{"formula": "InAlSb2", "sg": "#8", "case": "biaxially strained by -0.75% in the (010) plane", "xc": "GGA-PBEsol", "V/N [Å^3/atom]": 31.5}
{"formula": "Mg6SeTe5", "sg": "Cmmm", "xc": "r²SCAN", "remark": "doubtful", "directional harmonic mean hole mass ⟨1/m_h*⟩⁻¹ [mₑ]": 0.366}
{"formula": "Pb5S3Te2", "sg": "#139", "case": "biaxially strained by +1.5% in the (110) plane, cell otherwise fixed", "xc": "LDA", "ΔE vs. the undeformed cell [meV atom⁻¹]": 5.712, "average in-plane stress (tensile positive) [GPa]": 2.120}
{"formula": "Cu3Au-type HfRh3", "case": "biaxially strained by -1.2% in the (001) plane", "xc": "r²SCAN", "calculated band gap E_g [eV]": 0.00, "observed": "unstrained HfRh3 (Cu3Au type, Pm-3m): band gap 0 eV (a metal, no gap)"}
{"formula": "Ta2ReRu", "sg": "Fm-3m", "xc": "GGA-PBEsol", "lowest optical phonon frequency at Γ (imaginary shown as negative) [cm-1]": 154.8}
{"formula": "SnGe4Pb", "sg": "#4", "xc": "GGA-PBEsol", "E_form [eV/atom]": 0.13}
{"formula": "Ga3AsSb2", "sg": "#119", "case": "biaxially strained by +3% in the (001) plane, cell otherwise fixed", "xc": "LAK", "average in-plane stress (tensile positive) [GPa]": 3.241}
{"formula": "ZrSnTe", "sg": "#129", "xc": "PBE+D3(BJ)", "V/N [Å^3/atom]": 23.7}
{"formula": "HfNb3N4", "sg": "#25", "xc": "GGA-PBE", "V/N [Å^3/atom]": 10.9}
{"formula": "In2GaAsSb2", "sg": "#44", "case": "biaxially strained by +1.2% in the (010) plane", "xc": "GGA-PBEsol", "ΔE vs. the undeformed cell [meV atom⁻¹]": 2.496, "average in-plane stress (tensile positive) [GPa]": 1.095}
{"formula": "VW3CN3", "sg": "#8", "xc": "GGA-PBE", "V/N [Å^3/atom]": 11.1}
{"formula": "ScTaO4", "sg": "#65", "case": "biaxially strained by -1.6% in the (001) plane", "xc": "MACE-MPA-0+D3(BJ) (machine-learned potential)", "ΔE vs. the undeformed cell [meV atom⁻¹]": 7.145, "average in-plane stress (tensile positive) [GPa]": -6.097}
{"formula": "TiSiC2", "sg": "P63mc", "xc": "LDA", "calculated minimum direct band gap [eV]": 1.147}
{"formula": "Cr2IBr5", "case": "freestanding sheet", "xc": "r²SCAN+rVV10", "highest spin magnetic moment among all atomic sites [μB]": 2.825}
{"formula": "NbP", "sg": "#109", "xc": "revPBE", "lowest optical phonon frequency at Γ (imaginary shown as negative) [cm-1]": 178.1}
{"formula": "SrCaRu2O6", "sg": "#38", "case": "under uniaxial strain of +1.6% in the [001] direction", "xc": "AM05", "remark": "doubtful", "net magnetic moment μ [μ_B/atom]": 0.00}
{"formula": "InGa2PBi2", "sg": "#119", "xc": "LDA", "DOS near E_F (about ±0.2 eV) [states/eV per atom]": 0.145}
{"formula": "CuBeN", "sg": "#14", "xc": "PET-MAD-S 1.6 (machine-learned potential)", "lowest optical phonon frequency at Γ (imaginary shown as negative) [cm-1]": 79.31}
{"formula": "Sr2RuSnO6", "sg": "I4/m", "case": "-1.2% uniaxial strain along [100]", "xc": "GGA-PBE", "remark": "not the ground state", "DOS near E_F (about ±0.2 eV) [states/eV per atom]": 0.452, "spin polarization ratio near the Fermi energy [%]": -99.74, "highest spin magnetic moment among all atomic sites [μB]": 1.409, "ΔE vs. the undeformed cell [meV atom⁻¹]": 1.202, "σ_uniaxial (tensile > 0) [GPa]": -1.889}
{"formula": "V4AlS8", "sg": "#216", "xc": "GGA-PBEsol", "remark": "doubtful: the average over energy may be far from the value at the Fermi level itself, and can even change the other way", "spin polarization ratio near the Fermi energy [%]": -16.17}
{"formula": "InAs", "case": "biaxially strained by -2.4% in the (001) plane", "xc": "r²SCAN+D3(BJ)", "remark": "without LO-TO splitting", "highest-frequency Γ mode without LO–TO splitting [cm-1]": 224, "observed": "unstrained InAs (zinc blende, F-43m): highest zone-centre phonon 218.7 cm⁻¹ (300 K, micro-Raman backscattering)"}
{"formula": "CoSBr", "sg": "#59", "xc": "GGA-PBE", "remark": "doubtful: it includes the strain energy of another functional's geometry", "E_form [eV/atom]": -0.48}
{"formula": "Sr2RuTiO6", "sg": "#123", "case": "external pressure of 8 GPa", "xc": "MACE-MPA-0 (machine-learned potential)", "V/N [Å^3/atom]": 11.9}
{"formula": "LiScZn2O4", "sg": "#123", "xc": "GGA-PBE", "E_form [eV/atom]": -1.78}